Calculated properties

| Formula | Space group | Case | Method | Remark | Result | observed |
|---|---|---|---|---|---|---|
| C14 ZrAl2 | P63/mmc | neutral Zr vacancy, 36-atom cell | optB88-vdW | - | density of states within about 0.4 eV of the Fermi level 0.369 states/eV per atom | - |
| ordered Ge0.5Si2.5N4 | Pm | Si-site Al (site 4 of 5), 10% Al doping | HSEsol | doubtful | net spin moment of the cell 0.996 μB | - |
| (11-20)-oriented In2NP surface | P3m1 | slab thickness = 9.7 Å | PBE | - | electron affinity 4.74 eV | - |
| O3-type NaCrS2 | R-3m | P substituting for S, 25% P | r2SCAN | doubtful: the moment doesn't fit the electron count, so bands are partly filled on this k-mesh | calculated widest gap near the Fermi level 0.487 eV; calculated gap between filled and empty levels 0.000 eV | - |
| InAlAsSb | R3m | neutral In vacancy, 28-atom simulation cell | PBEsol | doubtful: the moment doesn't fit the electron count, so bands are partly filled on this k-mesh | net spin moment of the cell 0.749 μB; largest spin moment on one atom 0.172 μB | - |
| BaMn2Sb2 | I4/mmm | Mo substituting for Mn, 25% Mo | PW91 | not the ground state | density of states within about 0.4 eV of the Fermi level 0.698 states/eV per atom; spin polarisation near the Fermi level -22.26 %; net spin moment of the cell 9.847 μB; largest spin moment on one atom 3.389 μB | - |
| RbBe2BO3F2 | R32 | - | PBE0@PBE | - | calculated widest gap near the Fermi level 8.423 eV; calculated gap between filled and empty levels 8.423 eV | optical gap 8.18 eV (UV absorption edge) |
| BiSbSeTe2 | P2/m | sheet, 2 ML | PET-OMat-S+D3(BJ) (machine-learned potential) | - | cleavage energy 0.40 J/m2 | - |
| ordered Mo0.5W0.5O3 | Amm2 | - | PBEsol | - | mean distance from Mo to its 6 nearest neighbours 1.931 Å | - |
| In3Ga2P4As | Cm | - | PBEsol | - | lattice constant a 7.040 Å; lattice constant b 4.064 Å; lattice constant c 16.79 Å | - |
| TiCuAl | P3m1 | Cu-site Zn, 11.1% Zn doping | LDA (VWN) | - | calculated gap between filled and empty levels 0.000 eV | - |
| Hf5N5SO | Cm | - | LDA | - | density of states within about 0.4 eV of the Fermi level 0.112 states/eV per atom | - |
| (010)-oriented MnP-type PdSi surface | - | slab thickness = 6.9 Å | PBEsol | doubtful: it includes the strain energy of another functional's geometry | surface energy 1.63 J/m2 | - |
| V2AlC MAX phase | P63/mmc | neutral C antisite on the Al site, supercell size: 32 atoms, reference: pure elements | MACE-MPA-0 (machine-learned potential) | - | defect formation energy 3.86 eV | - |
| (11-20)-oriented WC-type MoN surface | P-6m2 | slab thickness = 5.7 Å | PBEsol | - | mean distance to the nearest neighbour 2.072 Å; distance between the film's outermost nuclei 4.114 Å; shortest distance between two atoms 2.040 Å | - |
| (100)-oriented CaCoNiAs2 surface | I-4m2 | slab thickness = 4.0 Å | PBEsol | - | work function 4.65 eV | - |